Experimentally, InP (F-43m) has a shear modulus of 33 GPa and a Young's modulus of 89 GPa. According to GFN1-xTB (tight binding), wurtzite InP (P63mc) has an arithmetic mean of the Voigt and Reuss shear moduli of 25.49 GPa, an isotropic Young's modulus in the Voigt–Reuss–Hill (VRH) scheme of 67.94 GPa, a C11 of 103.3 GPa, a C12 of 51.99 GPa, a C13 of 43.18 GPa and a C33 of 126.6 GPa.
When unstrained ZnS (8-layer polytype, P63mc) is measured, the volume is 19.71 Å³/atom (diffraction). According to Stillinger-Weber (force field), 8H-ZnS (under uniaxial strain of +2% in the [0001] direction) has a mean atomic volume of 19.9 Å3/atom.
According to rev-vdW-DF2, SnTe (Cmcm) (-0.5% uniaxial strain along [100]) has an E$_{strained}$ − E$_{unstrained}$ of 0.107 meV per atom and a σ$_{uniaxial}$ (tensile > 0) of -0.219 GPa.
At the RPBE level, trigonal titanium ruthenium niobium nitride (TiRuNbN$_3$) (P3m1) shows a N(E) within ~0.2 eV of E$_F$ of 0.352 states/eV per atom.
According to GGA-PBE, rhombohedral LuYSe2F2 (R-3m, no. 166) ((0001) in-plane biaxial strain of -0.8%) has a hole effective mass (harmonic mean over directions) of 0.409 m₀, an E$_{strained}$ − E$_{unstrained}$ of 1.289 meV per atom and an average of the two in-plane principal stresses (tension taken as positive) of -1.239 GPa.
According to PET-OMat-S (machine-learned potential), orthorhombic hafnium vanadium silicide (HfVSi$_2$) (Pmn2$_1$) has a B$_0$ of 161 GPa.
Experiment gives V (Im-3m) a volume of 13.85 Å³/atom (300 K, diffraction). According to LDA, body-centered cubic V has a mean atomic volume of 12.5 Å3/atom.
At the PET-OMAD-S (machine-learned potential) level, trigonal barium titanium vanadium sulfide (Ba$_2$TiVS$_6$) (P-3m1) (under uniaxial strain of +1.5% in the [11-20] direction) shows a mean atomic volume of 21.5 Å3/atom.
As measured, K3Sb (cubic, Fm-3m) has a band gap of 1.4 eV (p-type photocathode). At the GW (G0W0 from LDA) level, cubic K3Sb (Fm-3m) (at 1 GPa) shows a calculated min. direct gap of 2.117 eV.
At the GGA-PBE level, PbBi2TiO6 (R32) (at 6 GPa) shows a hole effective mass (harmonic mean over directions) of 0.659 m₀.
At the GGA-PBEsol level, tetragonal barium strontium titanium oxide (BaSrTi$_2$O$_6$) (P4/mmm) (remark: doubtful) shows a hole effective mass (harmonic mean over directions) of 1.132 m₀.
According to PET-OMat-S+D3(BJ) (machine-learned potential), trigonal In$_2$GaAsSb$_2$ (P3m1) (at 6 GPa) has a lowest optical-branch frequency at the BZ center (negative for an imaginary mode) of 18.91 cm^-1.
At the PET-OMAD-S (machine-learned potential) level, Si5Ge2Sn3 (R3m) (-4.5% biaxial strain in the (0001) plane) shows an E$_{strained}$ − E$_{unstrained}$ of 31.91 meV per atom and an average of the two in-plane principal stresses (tension taken as positive) of -3.948 GPa.
According to GGA-PBEsol, rhombohedral Cs-Ga compound CsGa$_7$ (R-3m) has a N(E) within ~0.4 eV of E$_F$ of 0.199 states/eV per atom.
According to r²SCAN, trigonal Li$_3$LaPAs (P3m1) has an electron effective mass m* of 0.34 m₀.
According to LAK, orthorhombic Zn$_5$S$_3$SeTe (Imm2) (under biaxial strain of -0.5% in the (001) plane) has an E$_{strained}$ − E$_{unstrained}$ of 0.395 meV per atom and an average of the two in-plane principal stresses (tension taken as positive) of -0.430 GPa.